Q: What does r2SCAN give for C15 ZrV2 [Fd-3m] (+2.4% biaxial strain in the (001) plane)?
A: The density ρ is 6.460 g cm⁻³, the mean nearest-neighbour (NN) spacing is 2.702 Å, the smallest first-neighbour distance of zirconium is 2.957 Å, the longest Zr–neighbour distance in the first coordination sphere is 3.186 Å and the strain perpendicular to the (001) plane is -3.891 %.
Experiment gives unstrained ZrV2 (Fd-3m) a density of 6.4 g/cm³.

Q: What does PBE give for A15 Ta3Si [Pm-3n] (+3% uniaxial strain along [110])?
A: The density ρ is 13.92 g cm⁻³, the mean nearest-neighbour (NN) spacing is 2.640 Å, the smallest first-neighbour distance of tantalum is 2.551 Å, the longest Ta–neighbour distance in the first coordination sphere is 3.216 Å and the mean ε$_{trans}$ is -0.922 %.
Experimentally, unstrained Ta3Si (PTi3 type, P42/n) has a density of 14.11 g/cm³.

Task: estimate the r2SCAN result for half-Heusler FeTaSb [F$\bar{4}$3m].
Answer: density ρ 11.50 g cm⁻³, mean nearest-neighbour (NN) spacing 2.562 Å, length of lattice vector a 5.917 Å and average distance from the Ta site to its 4 nearest neighbors 2.562 Å
Experiment gives it a = 5.938 Å (cubic half-Heusler, ceramic, powder XRD).

Task: estimate the PBEsol result for Al$_{3}$Rh [Pm$\bar{3}$m].
Answer: density ρ 5.341 g cm⁻³, mean nearest-neighbour (NN) spacing 2.724 Å, length of lattice vector a 3.852 Å and average distance from the Rh site to its 12 nearest neighbors 2.724 Å

Task: estimate the PBEsol result for V$_{2}$TaNbSi$_{4}$ [Pmm2].
Answer: density ρ 7.100 g cm⁻³, mean nearest-neighbour (NN) spacing 2.552 Å, length of lattice vector a 3.102 Å, unit cell dimension b 7.908 Å, c-axis length 4.654 Å and average distance from the Ta site to its 12 nearest neighbors 2.759 Å

Q: What does PBE+D3(BJ) give for MoTiS$_{2}$Se$_{2}$ [P3m1]?
A: The density ρ is 5.327 g cm⁻³, the mean nearest-neighbour (NN) spacing is 2.463 Å, the length of lattice vector a is 3.280 Å, the c-axis length is 24.49 Å and the average distance from the Ti site to its 6 nearest neighbors is 2.496 Å.

Task: estimate the PBEsol result for fcc Ta.
Answer: density ρ 16.55 g cm⁻³, mean nearest-neighbour (NN) spacing 2.950 Å, length of lattice vector a 4.173 Å and average distance from the Ta site to its 12 nearest neighbors 2.950 Å
Measurements on Ta (Im-3m) find a density of 16.6 g/cm³ (bulk).

Q: What does PBE+D3(BJ) give for tungsten vanadium sulfide (WVS4) [No. 164]?
A: The density ρ is 5.918 g cm⁻³, the mean nearest-neighbour (NN) spacing is 2.376 Å, the length of lattice vector a is 3.149 Å, the c-axis length is 23.71 Å and the average distance from the W site to its 6 nearest neighbors is 2.406 Å.

Task: estimate the PBE result for AlInYN$_{3}$ [Imm2].
Answer: density ρ 6.183 g cm⁻³, mean nearest-neighbour (NN) spacing 2.192 Å, length of lattice vector a 3.213 Å, unit cell dimension b 4.725 Å, c-axis length 9.648 Å and average distance from the In site to its 6 nearest neighbors 2.351 Å

Task: estimate the LDA result for CuTlO [Pmmm].
Answer: density ρ 8.953 g cm⁻³, mean nearest-neighbour (NN) spacing 2.086 Å, length of lattice vector a 3.526 Å, unit cell dimension b 3.828 Å, c-axis length 3.902 Å and average distance from the Tl site to its 2 nearest neighbors 2.733 Å

Task: estimate the PBE result for Al$_{12}$Nb$_{3}$Sc [P4mm].
Answer: density ρ 4.115 g cm⁻³, mean nearest-neighbour (NN) spacing 2.779 Å, length of lattice vector a 3.930 Å, c-axis length 16.92 Å and average distance from the Nb site to its 12 nearest neighbors 2.845 Å

Task: estimate the r2SCAN result for Nb$_{2}$Ti$_{4}$CN$_{5}$ [P$\bar{3}$m1].
Answer: density ρ 6.327 g cm⁻³, mean nearest-neighbour (NN) spacing 2.142 Å, length of lattice vector a 2.972 Å, c-axis length 15.76 Å and average distance from the Ti site to its 6 nearest neighbors 2.153 Å